Calculated properties

Compound, Space group, Functional, Average volume per atom [Å^3/atom], lab value
AgPt3Au2, No. 5, DFT-r2SCAN, 16.3, -
ordered Sn0.75Si0.25S2, No. 5, revPBE, 30.8, -
Si2CGe, No. 122, DFT-r2SCAN, 14.9, -
ordered Zr0.25Ti0.75O2, No. 121, DFT-PBEsol, 10.1, -
Ga2AlAs2Sb, No. 8, SevenNet-0 (machine-learned potential), 25.6, -
LaYV2O8, I-4m2, DFT-PBEsol, 14.0, -
SnSiGe2, Cm, GFN1-xTB (tight binding), 25.4, -
CoNi2Al2, No. 44, DFT-PBE, 12.1, -
HfCoNiSi2, No. 119, DFT-PBEsol, 13.1, -
Sn8Ge4PbSi3, P3m1, PET-OMAD-S (machine-learned potential), 28.9, -
ordered In0.5Ga0.5N, No. 115, DFT-PBEsol, 13.3, -
YScAlN3, No. 44, MACE-MPA-0+D3(BJ) (machine-learned potential), 11.4, -
In2GaPAs2, Imm2, DFT-PBEsol, 25.3, -
SrSbP, No. 129, DFT-r2SCAN, 29.2, -
CdTeMoO6, No. 113, rev-vdW-DF2, 14.1, volume 14.05 Å³/atom (diffraction)
Cu3Al2, No. 12, DFT-PBEsol, 12.7, -
Pd3Bi2Se2, C2/m, RPBE, 23.5, -
Gd2O2Se, No. 164, SevenNet-0 (machine-learned potential), 18.3, volume 17.81 Å³/atom (diffraction)
AgNiAu2Sn2, Cmcm, PET-OMat-S (machine-learned potential), 20.0, -
CoCu5S8, R-3m, DFT-PBEsol, 15.6, -
Cd2ZnTe3, No. 44, DFT-PBEsol, 31.9, -
In2Ga3P2Sb3, Imm2, DFT-r2SCAN, 27.3, -
ordered Zn0.5Cd0.5Te, No. 115, PET-MAD-S 1.6 (machine-learned potential), 31.7, -
ordered In0.5Ga0.5P0.5As0.5, No. 8, DFT-PBE, 25.0, -
Co3Ge2, No. 187, DFT-PBEsol, 12.5, -
Si, No. 12, PET-OMat-S (machine-learned potential), 21.2, Si (Fd-3m): volume 20.02 Å³/atom (diffraction)
ordered ZnSe0.25S0.5Te0.25, No. 38, DFT-PBEsol, 22.1, -
ordered MgSn0.75Si0.25N2, No. 156, DFT-r2SCAN, 13.1, -
wurtzite ZnS, P63mc, DFT-PBE, 20.2, volume 19.81 Å³/atom (diffraction)
ordered Sn0.25Ge0.75, No. 156, DFT-PBEsol, 25.7, -
ZrTe2, No. 164, PBE+D3(BJ), 28.1, -
B4 MgO, -, rigid-ion Morse (force field), 12.1, MgO (Fm-3m): volume 9.34 Å³/atom (diffraction)